DFT results

According to DFT (r2SCAN), the (1 0 0) face of full-Heusler AlTiMn2 has a surface energy of 1.8 J/m². According to DFT (r2SCAN), PmScSiO5 in C2/c has a formation energy of -3.5 eV per atom. At the DFT (r2SCAN) level, MnVC in P4/mmm shows a magnetic moment of 0.0 μB per atom. At the DFT (r2SCAN) level, GaInSrO4 in Pmn2_1 shows a formation energy of -2.3 eV per atom. According to HSE06 under pressure (with r2SCAN's cells and pressures), Cd4P2I3 in Pa-3 has a least direct HSE06 gap's slope with the logarithm of the volume of -3.06 eV. According to hybrid DFT (HSE06), gamma-CuBr in F-43m has a calculated band gap of 2.2 eV. Experimentally, it has a band gap of 3.08 eV. At the r2SCAN+rVV10 level, iron monoaluminide (FeAl) in P4/mmm shows a largest atomic moment of 2.23 μB, a magnetisation of 0.00 T, a size of the spin polarisation at Fermi level of 0.00 % and a lead of parallel spins over the best other order of -165.5 meV per magnetic atom. Experiment gives FeAl (Pm-3m) an ordered moment of 0 μB (for Fe). According to DFT (r2SCAN), Heusler SnFeNi2 has a formation energy of -0.1 eV per atom. According to DFT (r2SCAN), beta-magnesium arsenide in P-3m1 has a shear modulus of 26 GPa and a Young's modulus of 69 GPa. According to r2SCAN+U+rVV10, NiFe2Cl6 in P21 has a calculated least direct gap of 2.62 eV. According to DFT (r2SCAN), Sr4TaP in P4/nmm has a volume of 43 Å³ per atom. According to DFT (r2SCAN), Gd3YHf3O11 in P1 has a bulk modulus of 152 GPa. According to DFT (r2SCAN), TaRh3Ge3 in P1 has a formation energy of -0.5 eV per atom. At the DFT (r2SCAN) level, CuAgO2 in C2/m shows a magnetic moment of 0.0 μB per atom. According to r2SCAN+U, Cr3NiO6 in P-1 has a calculated band gap of 0.5 eV. At the r2SCAN+rVV10 level, Bi5Sn3Sc in P3m1 shows a magnetic moment of 0.0 μB per atom. At the PBE0 level, molybdenum pentoxide (Mo2O5) in C2/c shows a formation energy of -1.9 eV per atom. According to DFT (r2SCAN), Cu2C3S3 in P-1 has a magnetic moment of 0.0 μB per atom. At the DFT (r2SCAN) level, Th2Se3 in P-4m2 shows a magnetic moment of 0.0 μB per atom. At the DFT (r2SCAN) level, CuNi2Mo in Pmmn shows a volume of 12 Å³ per atom. At the r2SCAN+U level, TiBeLiF7 in Cm shows a magnetic moment of 0.0 μB per atom. At the DFT (r2SCAN) level, RuMnSrO5 in C2 shows a magnetic moment of 0.0 μB per atom. At the DFT (r2SCAN) level, the (1 0 0) face of AlFeCu2Te4 in P-4m2 shows a surface energy of 0.4 J/m². At the r2SCAN+rVV10 level, Cu5(BO3)Se in Pnma shows a magnetic moment of 0.0 μB per atom. At the DFT (r2SCAN) level, Al3MgO in P3m1 shows a formation energy of -1.2 eV per atom. At the r2SCAN+rVV10 level, PtSnO6C in P2/m shows a volume of 12 Å³ per atom. According to DFT (r2SCAN), Au8Pd3 in C2/m has a bulk modulus of 163 GPa. According to DFT (r2SCAN), Fe3MnBi2BaRbO10 in Pmm2 has a formation energy of -1.8 eV per atom. According to DFT (r2SCAN), WBa2S5 in I4mm has a formation energy of -1.5 eV per atom. According to DFT (r2SCAN), AlNbO4 in Pbcn has a density of 5.07 g/cm³, an energy above competing phases of 17 meV/atom and a cohesive energy of 6.64 eV/atom. At the DFT (r2SCAN) level, PaThBiO6 in Imm2 shows a formation energy of -3.3 eV per atom. At the PBEsol+DMFT at 600 K with a fixed double counting, paramagnetic level, Hg2Ti in P6/mmm shows a paramagnet's gap by DMFT of 0.0 eV, a mass enhancement by DMFT of 1.83, an electronic heat capacity coefficient γ by DMFT, per formula unit of 15.1 mJ/(mol K²), a largest instantaneous local moment along one axis by DMFT of 1.97 μB and a paramagnet's largest lasting local moment along one axis by DMFT of 0.94 μB.